## BaBiO3 (P-1)
r2SCAN results
formation enthalpy: -1.99 eV atom⁻¹

## DyCoSi3 (I4mm, No. 107)
PBEsol results
density of electronic states g(E) within roughly 0.2 eV on either side of the Fermi level: 1.630 states/eV per atom
spin polarisation in the vicinity of the Fermi level: -83.63 %
largest atomic spin magnetic moment: 4.687 μB

## Ta3WAs4 (C2, No. 5)
HSE06 results
formation enthalpy: -0.52 eV atom⁻¹

## α-WSnO4, +0.75% biaxial strain in the (100) plane
PET-OMAD-S (machine-learned potential) results
softest optical mode frequency at q = 0 (negative if unstable): -29.36 cm^-1

## LaMoN3 (Pmc21, No. 26)
PBEsol results
remark: doubtful: it relaxed to a cell whose proportions differ from the given one's by over 8%; without LO-TO splitting
highest-frequency Γ mode without LO–TO splitting: 913 cm^-1

## CaCdOTe (P63mc, No. 186)
SG4 results
average volume per atom: 23.2 Å³/atom

## zinc-blende AlAs (F-43m)
GFN1-xTB (tight binding) results
average volume per atom: 21.7 Å³/atom
measured: volume 22.67 Å³/atom (diffraction)

## KTlH2F4 (I422, No. 97)
HSE06 results
remark: without LO-TO splitting
highest-frequency Γ mode without LO–TO splitting: 1341 cm^-1

## TiWS3Se (P3m1)
GFN1-xTB (tight binding) results
remark: doubtful: it relaxed to a cell whose proportions differ from the given one's by over 8%
elastic constant C33: 89.42 GPa
elastic constant C44: 3.74 GPa
ν_H: 0.332

## Mg3HgS4 (Cmmm, No. 65), +3.6% shear strain between [100] and [010]
HSE06 results
calculated VBM–CBM gap: 1.14 eV

## BiScO2S (P4mm)
PBEsol results
m_e*: 0.31 mₑ

## MoNi4 (I4/m), +3% biaxial strain in the (001) plane, other dimensions held
LDA results
density of electronic states g(E) within roughly 0.2 eV on either side of the Fermi level: 1.034 states/eV per atom
E_strain: 34.61 meV atom⁻¹
average in-plane stress (σ_xx + σ_yy)/2 (tensile > 0): 15.47 GPa

## BaMgGa3 (F222, No. 22)
MS2 results
calculated VBM–CBM gap: 0.00 eV

## Pb3SnS4 (R-3m, No. 166), +2.4% biaxial strain in the (0001) plane
SevenNet-0 (machine-learned potential) results
remark: without LO-TO splitting
highest-frequency Γ mode without LO–TO splitting: 227 cm^-1

## SrCa3Au4As4 (C2/m, No. 12)
r2SCAN results
volumetric mass density: 7.800 g/cc
avg. NN distance r_NN: 2.778 angstrom
unit-cell edge length a: 17.94 angstrom
unit-cell parameter b: 4.433 angstrom
lattice constant c: 7.671 angstrom
angle β between the conventional lattice vectors a and c: 115.3 deg

## Cu2CdVS2Se2 (Fmm2)
r2SCAN results
formation enthalpy: -0.62 eV atom⁻¹

## Bi3ScS3Te3 (Pm, No. 6)
HSE06+D3(BJ) results
average volume per atom: 27.3 Å³/atom

## Ti4Pt4GeSi3 (I-42m, No. 121)
PBEsol results
calculated min. direct gap: 0.903 eV

## Nb5In (P4/mmm, No. 123), +3.6% biaxial strain in the (001) plane
r2SCAN results
average volume per atom: 19.3 Å³/atom

## MgHfPdIn (F-43m, No. 216)
PET-MAD-S 1.6 (machine-learned potential) results
formation enthalpy: -0.38 eV atom⁻¹

## KNa2CuO2 (I4/mmm, No. 139)
GAM results
average volume per atom: 17.5 Å³/atom

## Sc2SbTe (P4/mmm)
PET-OMat-S (machine-learned potential) results
formation enthalpy: -1.04 eV atom⁻¹

## KBeSb (P63/mmc, No. 194)
PBEsol results
remark: without LO-TO splitting
highest-frequency Γ mode without LO–TO splitting: 507 cm^-1

## KHBrI (P1, No. 1)
PBEsol results
ε(0): 6.6